Calculated properties

formula	space group	case	functional	theoretical bandgap [eV]	lab value
As12Ga23Ge2P11	P3m1, no. 156	spin polarization neglected	HSE06	1.0	-
Na3BiO4	P2/c	-	an optimally tuned hybrid with spin-orbit coupling	3.4	band gap 2.61 eV (monoclinic, powder)